Simulation summary

When AlNi (Pm-3m) is measured, the volume is 11.96 Å³/atom (diffraction). Within CHGNet 0.3.0 (machine-learned potential), AlNi [#166] is found to have a volume of 13 Å³/atom. zincblende GaSb (-1% uniaxial strain along [001]) was studied in DFT-PBEsol, where its volume equals 28 Å³/atom. When unstrained ScAuGe (P63mc) is measured, the volume is 18.34 Å³/atom (diffraction). ScAuGe [#186] (-4.5% biaxial strain in the (0001) plane) was studied in PET-OMat-S (machine-learned potential), where its volume equals 18 Å³/atom. Measurements on unstrained Na (Im-3m) find a volume of 37.98 Å³/atom (78 K, diffraction). Within vdW-DF2, Na [Im-3m] (-0.5% biaxial strain in the (110) plane) is found to have a volume of 35 Å³/atom.